Calculated properties

1. orthorhombic TiRhCoAl in Pmmm, orthorhombic: LAK density of states N(E) averaged over approximately EF ± 0.2 eV 0.306 states/eV per atom, mean Fermi speed 4.314 10⁵ m/s, spin polarisation in the vicinity of the Fermi level 86.45 %, largest on-site spin moment 1.362 μB
2. Ru4Pt2NiAl7 in P4mm: PET-MAD-S 1.6 (machine-learned potential) volume 13.3 A^3/atom
3. HfGeSi2O8 in P3m1: r2SCAN average electron effective mass 0.67 m₀
4. hexagonal ordered Cd₀.₅Zn₀.₅S in P-6m2, hexagonal: LDA theoretical lowest direct bandgap 0.431 eV
5. PbSc2SnO6 in P4/mmm: r2SCAN volume 13.2 A^3/atom
6. CdMg6Se3Te4 in R3m: PET-OMat-S (machine-learned potential) volume 31.4 A^3/atom
7. 6H-cadmium diiodide in P3m1, trigonal: HSE06 theoretical lowest direct bandgap 3.301 eV [experimental value: CdI2 (P63mc): smallest direct gap = 3.8 eV (at an unstated temperature, by optical reflectivity, on a single crystal)]
8. HfZr4N5 in R-3m, +3% uniaxial strain along [0001]: PBE volume 12.2 A^3/atom
9. monoclinic ordered HgS₀.₂₅Se₀.₇₅ in Cm, monoclinic: RPBE theoretical band gap Eg 0.00 eV
10. hexagonal WAs in P6₃mc, hexagonal: PBE density of states N(E) averaged over approximately EF ± 0.2 eV 0.984 states/eV per atom
11. rhombohedral copper scandium oxide in R3m, rhombohedral, fixed CuGaO₂ cell: HSE06 theoretical band gap Eg 1.13 eV [experimental value: unstrained CuScO2 (phase not stated): optical gap = 3.3 eV]
12. rhombohedral CoNiTe₂ in R-3m, rhombohedral: PBEsol enthalpy of formation 0.02 eV per atom
13. cubic cesium thallium trichloride in Fm-3m, cubic, +2% [111] uniaxial strain: PBE average electron effective mass 0.30 m₀
14. aluminium arsenide: GW (G0W0@LDA) theoretical band gap Eg 1.92 eV [experimental value: band gap = 2.15 eV (300 K)]
15. orthorhombic SrCaTa₂O₆ in Imm2, orthorhombic: LDA D_calc 7.891 g/cm³, average nearest-neighbor distance 2.095 Å, cell parameter a 5.589 Å, b 7.845 Å, lattice constant c 5.621 Å, mean bond length between the Ta site and its 6 nearest neighbours 2.007 Å
16. cubic LiGa₃ in Pm-3m, cubic: WC density of states N(E) averaged over approximately EF ± 0.2 eV 0.354 states/eV per atom
17. Zr₂SSe₂Te, ultrathin sheet: r2SCAN (remark: doubtful) density of states N(E) averaged over approximately EF ± 0.2 eV 0.081 states/eV per atom
18. hexagonal NbMoN₂ in P-6m2, hexagonal: PET-OMat-S (machine-learned potential) elastic modulus C44 184.0 GPa
19. NaGaSeTe in R3m: r2SCAN+D3(BJ) D_calc 4.092 g/cm³, average nearest-neighbor distance 2.731 Å, cell parameter a 4.272 Å, lattice constant c 23.05 Å, mean bond length between the Na site and its 4 nearest neighbours 2.869 Å
20. trigonal Ga₃PAsSb in P3m1, trigonal, fixed In₃PAsSb cell: PET-OMat-S (machine-learned potential) elastic modulus C44 24.02 GPa, ν (Hill average) 0.021, longitudinal sound velocity vl (polycrystalline) 3.531 km s⁻¹, transverse elastic wave velocity in the polycrystal 2.470 km s⁻¹, elastic-constant Debye temperature TD 254.8 K
21. SrEu3O4 in Pm-3m: MACE-MPA-0 (machine-learned potential) incompressibility 88 GPa
22. 2H-molybdenum(IV) telluride in P6₃/mmc, hexagonal, +3.6% [1-100] uniaxial strain: GW (G0W0@PBE) theoretical lowest direct bandgap 1.121 eV [experimental value: MoTe2 (P63/mmc): smallest direct gap = 1.06 eV (roughly, as the A exciton's energy, at an unstated temperature, by spectroscopic ellipsometry, on exfoliated multilayer flakes)]
23. rhombohedral ordered In₀.₅Al₁.₅O₃ in R32, rhombohedral, -2% equibiaxial strain in (0001): PBEsol cell parameter a 4.860 Å, lattice constant c 27.13 Å, D_calc 5.237 g/cm³, average nearest-neighbor distance 1.873 Å, d_min(In–first shell) 2.060 Å, first-shell In bond distance (max.) 2.218 Å
24. rhombohedral ordered Sc₀.₇₅In₀.₂₅N in R-3m, rhombohedral: LAK theoretical lowest direct bandgap 2.270 eV